Calculated properties

## ordered MoS0.5Se1.5 [Cm, #8], two-dimensional structure, 1 layer
HSE06@PBE results
computed band gap: 2.07 eV

## SrCuSb [P6_3/mmc, #194], (11-20) surface, 4.5 Å film
DFT-PBEsol results
surface energy: 0.83 J/m²

## VWN2 [Imm2, #44], (100) surface, 8.5 Å film
DFT-PBE results
work function: 4.46 eV

## AgSbBr4 [P2/m, #10], neutral native Ag interstitial, 24-atom cell
PBE+D3(BJ) results
largest shift of a host atom: 0.194 Å

## Zr4WC5 [R-3m, #166]
DFT-PBE results
lattice constant a: 3.274 Å
lattice constant c: 40.16 Å

## Li2Sr2Mg2O5 [P-3m1, #164], neutral missing Sr atom, 33-atom cell
DFT-PBE results
net spin moment of the cell: 1.996 μB
largest spin moment on one atom: 0.201 μB

## thortveitite-type Mg2As2O7 [C2/m]
MACE-MPA-0+D3(BJ) (machine-learned potential) results
volume: 12.1 Å³ per atom
observed: volume 11.77 Å³/atom (diffraction)

## AlScO3 [R32, #155]
PW91 results
volume: 10.3 Å³ per atom
observed: AlScO3 (Pnma): volume 9.30 Å³/atom (diffraction)

## Cd2InGa3S8 [C2, #5]
PET-MAD-S 1.6 (machine-learned potential) results
shear modulus (Hill average): 19.50 GPa
Young's modulus (Hill average): 50.32 GPa
highest zone-centre vibration of the computed cell: 378.7 cm⁻¹
energy of mixing from CdIn2S4 and CdGa2S4 in the Ama2 structure: -14.24 meV/atom
Poisson's ratio (Hill average): 0.290
longitudinal speed of sound in a polycrystal: 4.059 km/s

## Na4MoWO8 [F-43m]
DFT-r2SCAN results
computed band gap: 4.84 eV

## zinc-blende ZnS [F-43m], (110) surface, 7.6 Å film
DFT-PBE results
remark: doubtful: it includes the strain energy of another functional's geometry
surface energy: 0.41 J/m²

## LiAgTa2Te6 [C2/m, #12], (010) surface, 7.3 Å film
DFT-r2SCAN results
computed band gap: 0.17 eV